First-principles data

Within AM05, Mn₃PtNi₂Sb₃ (manganese platinum nickel antimonide) (space group No. 156) ((0001) in-plane biaxial strain of -3%) is found to have a net magnetic moment μ of 1.3 μB/atom. Mg₃Cd₃Zn₂O₈ (magnesium cadmium zinc oxide) (space group No. 25) (+3% biaxial strain in (001), no Poisson relaxation) was studied in PBE, where its calculated band gap E_g equals 0.7 eV. Within PBE+U, SbCoO3 (space group Pnma) is found to have a calculated E_CBM − E_VBM over the mesh k-points only (may exceed the true E_g, taken as 0 if below 0.1 eV) of 0.00 eV. Pb₂TiNbO₆ (lead titanium niobium oxide) (space group No. 123) was studied in PBE, where its net magnetic moment μ equals 0.0 μB/atom. Within GW (G₀W₀@PBE), SnSiC₂ (space group No. 186) (under uniaxial strain of -1.5% in the [0001] direction) is found to have a calculated lowest direct bandgap of 3.019 eV. Hf₄ZrN₅ (hafnium zirconium nitride) (space group No. 166) was studied in PBE, where its ΔH_f equals -1.9 eV/atom. InGaPAs (space group No. 25) ((100) in-plane biaxial strain of -0.5%) was studied in HSE06@PBE, where its calculated lowest direct bandgap equals 0.817 eV. MgZn₂O₃ (magnesium zinc oxide) (space group No. 8) ((010) in-plane biaxial strain of +1%) was studied in PBE, where its unit-cell parameter a equals 12.06 Å, its cell parameter along the b axis equals 3.266 Å, its c-axis length equals 7.822 Å, its density ρ equals 4.516 g/cm3, its mean distance to the closest neighbouring atom equals 2.000 Å and its minimum first-shell coordination distance d_min of O equals 1.984 Å. When Ag2CO3 (P21/m) is measured, the band gap is 2.5 eV (monoclinic). monoclinic silver carbonate was studied in GW (G₀W₀@PBE), where its calculated band gap E_g equals 1.7 eV. A sheet of InGaSe2 was studied in rev-vdW-DF2, where its harmonic mean of the directional hole effective masses equals 3.248 m_e. Within SCAN, InAl₃AsSb₃ (space group No. 8) is found to have an effective mass of electrons of 0.10 m_e. PbSi3C4 (space group R3m) was studied in SCAN (remark: doubtful: it includes the strain energy of another functional's geometry), where its ΔH_f equals 1.1 eV/atom. Within PBEsol, a two-dimensional crystal of sodium tetrachlorobismuthate (NaBiCl₄) is found to have a mean distance to the closest neighbouring atom of 2.711 Å, a separation of the outermost nuclei along the surface normal of 3.081 Å, a unit-cell parameter a of 4.045 Å, a cell parameter along the b axis of 7.158 Å and an average nearest-neighbor distance at the 6-coordinate Na site of 2.827 Å. Si₂GeSb₄ (space group No. 11) was studied in r²SCAN, where its density ρ equals 4.478 g/cm3, its mean distance to the closest neighbouring atom equals 2.638 Å, its unit-cell parameter a equals 11.00 Å, its cell parameter along the b axis equals 4.083 Å, its c-axis length equals 11.11 Å and its conventional unit cell angle β equals 113.7 degrees. Sc₂AlGaN₄ (scandium aluminum gallium nitride) (space group No. 156) was studied in PBEsol, where its ΔH_f equals -1.3 eV/atom. Within PBEsol, Pd₃Nb₂S₈ (palladium niobium sulfide) (space group No. 55) is found to have a ΔH_f of -0.8 eV/atom. Within PBEsol, InGaAlP₃ (indium gallium aluminum phosphide) (space group No. 186) is found to have a transverse wave speed c_T in a polycrystalline solid of 3.261 km/s and an elastic-constant Debye temperature T_D of 386.3 K. Within PBE, the Fe-Co-Pd compound Fe₂CoPd (space group No. 123) (using the Fe₂CoNi cell parameters) is found to have a density of states within about 0.2 eV of the Fermi energy of 1.085 states/eV per atom, an average band velocity magnitude at E_F of 3.232 10⁵ m/s and a largest on-site spin moment of 2.436 μ_B. Within PBE, InAlN₂ (indium aluminum nitride) (space group No. 160) is found to have an elastic stiffness c33 of 329.4 GPa, an elastic stiffness c44 of 61.45 GPa, a ν_VRH of 0.287, an empirically estimated Vickers hardness of 11.26 GPa, a longitudinal wave velocity of the polycrystalline aggregate of 6.851 km/s and a transverse wave speed c_T in a polycrystalline solid of 3.742 km/s. Within PBEsol, In₂GaAlO₆ (indium gallium aluminum oxide) (space group No. 8) (+2% biaxial strain in (001), no Poisson relaxation) is found to have an effective mass of electrons of 0.20 m_e. Within PBE+U, RbNiAlF₆ (rubidium nickel aluminum fluoride) (space group No. 74) is found to have a unit-cell parameter a of 7.112 Å, a cell parameter along the b axis of 7.209 Å and a c-axis length of 10.10 Å. Within PET-OMAD-S (machine-learned potential), PbCdSe₂ (lead cadmium selenide) (space group No. 156) is found to have a lowest optical phonon frequency at Γ (imaginary shown as negative) of 13.82 cm-1. KSrI₃ (potassium strontium iodide) (space group No. 127) was studied in PBE (remark: doubtful), where its harmonic mean of the directional hole effective masses equals 1.035 m_e. As measured, unstrained Mo3P (I-42m) has a band gap of 0 eV (a metal, no gap). trimolybdenum phosphide (Mo₃P) (space group No. 121) ((001) in-plane biaxial strain of -3.6%) was studied in PBE, where its calculated band gap E_g equals 0.0 eV. Within PBE, SrAl₂PbO₆ (strontium aluminum lead oxide) (space group No. 44) is found to have a calculated band gap E_g of 0.3 eV. Within r²SCAN, BaSrZr₂O₆ (barium strontium zirconium oxide) (space group No. 123) (under uniaxial strain of +2.4% in the [001] direction) is found to have a calculated band gap E_g of 3.7 eV. Within PBEsol, HfGe₄SiN₈ (space group No. 12) (remark: doubtful) is found to have a ΔH_f of -0.4 eV/atom. Within PBEsol, BeHgZn₆S₈ (beryllium mercury zinc sulfide) (space group No. 156) is found to have a ΔH_f of -0.7 eV/atom. A two-dimensional crystal of Sb₂SeTe₂ (biaxial in-plane strain ε = -1.5%) was studied in PBEsol (remark: doubtful), where its EA equals 4.4 eV. Experiment gives unstrained Fe3Ga (Pm-3m) a volume of 12.45 Å³/atom (diffraction). L12 Fe₃Ga (space group No. 221) (under uniaxial strain of -2.4% in the [001] direction) was studied in WC, where its average volume per atom equals 12 Å³ per atom. GeSiS₂Se₂ (space group No. 1) (P1 ordered phase, 58% dissimilar pairs) was studied in PBE, where its effective mass of electrons equals 0.53 m_e. RhCo7 (space group Fmmm) was studied in PET-OMat-S (machine-learned potential), where its incompressibility equals 163 GPa.